[optB88-vdW] beta-W-type InNb3: volume = 18.9 Å³ per atom [experimental value: volume 18.64 Å³/atom (diffraction)]